{"formula": "Ni", "sg": "Fm-3m", "case": "-0.75% biaxial strain in the (001) plane", "lab value": "unstrained Ni (Fm-3m): ordered moment 0.62 μB (for Ni, neutron scattering)", "xc": "WC", "mean density of states in a window of roughly ±0.2 eV centred on E_F [states/eV per atom]": 1.686, "average band velocity magnitude at E_F [10⁵ m/s]": 2.822, "spin polarization near the Fermi level [%]": -79.29, "largest single-site spin moment (m_max) [Bohr magnetons]": 0.684}
{"formula": "NbWC2", "sg": "Pmm2, no. 25", "xc": "revTPSS", "mean density of states in a window of roughly ±0.2 eV centred on E_F [states/eV per atom]": 0.615, "average band velocity magnitude at E_F [10⁵ m/s]": 3.705}
{"formula": "rhombohedral Sb", "case": "at 4 GPa", "xc": "DFT (r2SCAN)", "remark": "doubtful", "mean density of states in a window of roughly ±0.2 eV centred on E_F [states/eV per atom]": 0.116}
{"formula": "Cr3Fe3Sn2", "sg": "P-6m2, no. 187", "case": "-1% uniaxial strain along [0001]", "xc": "DFT (PBE)", "mean density of states in a window of roughly ±0.2 eV centred on E_F [states/eV per atom]": 0.706, "spin polarization near the Fermi level [%]": 22.31, "largest single-site spin moment (m_max) [Bohr magnetons]": 2.200, "strain energy [meV per atom]": 1.176, "uniaxial stress σ (positive in tension) [GPa]": -2.457}
{"formula": "Hg2PBr", "sg": "R3m, no. 160", "xc": "PBE+D3(BJ)", "mean density of states in a window of roughly ±0.2 eV centred on E_F [states/eV per atom]": 0.132}
{"formula": "In2NAs", "sg": "P3m1", "case": "-0.5% biaxial strain in the (0001) plane", "xc": "DFT (PBE)", "mean density of states in a window of roughly ±0.2 eV centred on E_F [states/eV per atom]": 0.206, "strain energy [meV per atom]": 0.505, "mean in-plane stress (negative in compression) [GPa]": -0.607}
{"formula": "WTiO4", "sg": "Cmmm, no. 65", "case": "+3% shear strain between [010] and [100]", "xc": "DFT (PBEsol)", "mean density of states in a window of roughly ±0.2 eV centred on E_F [states/eV per atom]": 0.585, "strain energy [meV per atom]": 1.403, "shearing stress (τ) [GPa]": 1.401}
{"formula": "ReSSe", "case": "two-dimensional crystal, on the lattice of WSSe", "xc": "DFT (r2SCAN)", "mean density of states in a window of roughly ±0.2 eV centred on E_F [states/eV per atom]": 1.329}
{"formula": "NiPd", "sg": "P-3m1, no. 164", "case": "-0.5% uniaxial strain along [11-20]", "xc": "DFT (PBE)", "mean density of states in a window of roughly ±0.2 eV centred on E_F [states/eV per atom]": 1.675, "spin polarization near the Fermi level [%]": -58.04, "largest single-site spin moment (m_max) [Bohr magnetons]": 0.761, "strain energy [meV per atom]": 0.191, "uniaxial stress σ (positive in tension) [GPa]": -0.954}
{"formula": "Ba2CeWS6", "sg": "P4/mmm", "xc": "DFT (PBEsol)", "remark": "doubtful", "mean density of states in a window of roughly ±0.2 eV centred on E_F [states/eV per atom]": 0.479}
{"formula": "Ni3Al4", "sg": "C2/m, no. 12", "case": "+2% uniaxial strain along [010]", "xc": "DFT (PBE)", "mean density of states in a window of roughly ±0.2 eV centred on E_F [states/eV per atom]": 0.502}
{"formula": "HfTiCSi", "sg": "R3m, no. 160", "case": "+4.5% biaxial strain in the (0001) plane", "xc": "PBE+SOC", "mean density of states in a window of roughly ±0.2 eV centred on E_F [states/eV per atom]": 0.467, "average band velocity magnitude at E_F [10⁵ m/s]": 4.156}
{"formula": "Ca2LiGe", "sg": "F-43m, no. 216", "xc": "DFT (PBE)", "mean density of states in a window of roughly ±0.2 eV centred on E_F [states/eV per atom]": 0.651, "elastic constant C11 [GPa]": 25.18, "elastic constant C12 [GPa]": 25.90, "elastic constant C44 [GPa]": -3.96}
{"formula": "TiSnSe4", "case": "two-dimensional crystal, +0.8% biaxial strain in its plane", "xc": "DFT (PBE)", "remark": "doubtful", "mean density of states in a window of roughly ±0.2 eV centred on E_F [states/eV per atom]": 0.235}
{"formula": "AlGaSb2", "sg": "P4/mmm, no. 123", "xc": "WC", "mean density of states in a window of roughly ±0.2 eV centred on E_F [states/eV per atom]": 0.549, "average band velocity magnitude at E_F [10⁵ m/s]": 8.499}
{"formula": "rock-salt ZrC", "case": "+4.5% uniaxial strain along [001]", "xc": "RPBE", "mean density of states in a window of roughly ±0.2 eV centred on E_F [states/eV per atom]": 0.156, "average band velocity magnitude at E_F [10⁵ m/s]": 5.544, "strain energy [meV per atom]": 28.80, "uniaxial stress σ (positive in tension) [GPa]": 14.53}